Computed values

Task: estimate the PBEsol result for half-Heusler ScPtSb (remark: without LO-TO splitting).
Answer: top zone-centre optical mode 228 1/cm

Task: estimate the PBE+D3(BJ) result for SnSSe (P63mc).
Answer: N(E_F) 0.376 states/eV per atom

Q: What does PET-OMAD-S (machine-learned potential) give for tetragonal ordered Ti0.5Zr0.5C (No. 123)?
A: The modulus of rigidity (Hill average) is 145.0 GPa, the isotropic Young's modulus in the Voigt–Reuss–Hill (VRH) scheme is 357.6 GPa, the elastic constant C11 is 415.7 GPa, the elastic constant C12 is 167.3 GPa, the elastic constant C13 is 87.57 GPa and the elastic constant C33 is 493.5 GPa.

Task: estimate the PBEsol result for monoclinic Na3GaO3 (No. 12).
Answer: ⟨ε_∞⟩ 2.986 and directionally averaged long-wavelength refractive index 1.728

Q: What does MACE-MPA-0+D3(BJ) (machine-learned potential) give for wurtzite CuI (P63mc) (-0.8% uniaxial strain along [0001])?
A: The cell volume per atom is 26.5 Å³ per atom.
Measurements on unstrained CuI (P63mc) find a volume of 28.51 Å³/atom (diffraction).

Task: estimate the PBE result for tetragonal Na4Cd2CS2 (No. 123).
Answer: density 3.402 g/cm³, mean nearest-neighbour distance 2.633 Å, cell parameter a 4.746 Å, length of lattice vector c 8.515 Å and average nearest-neighbor distance at the 2-coordinate Cd site 2.373 Å

Q: What does PBE give for monoclinic K4LiInF8 (No. 12)?
A: The average nearest-neighbor distance at the 6-coordinate In site is 2.088 Å.

Task: estimate the PBE result for orthorhombic LaMnSi2 (No. 63) ((100) in-plane biaxial strain of +3.6%).
Answer: cell parameter a 4.039 Å, length of lattice vector b 18.37 Å, length of lattice vector c 4.171 Å, density 5.367 g/cm³, mean nearest-neighbour distance 2.602 Å and smallest first-neighbour distance of manganese 2.401 Å
When LaMnSi2 (Cmcm) is measured, a = 4.191, b = 17.68, c = 4.073 Å (293 K, diffraction, on the paper's own axes).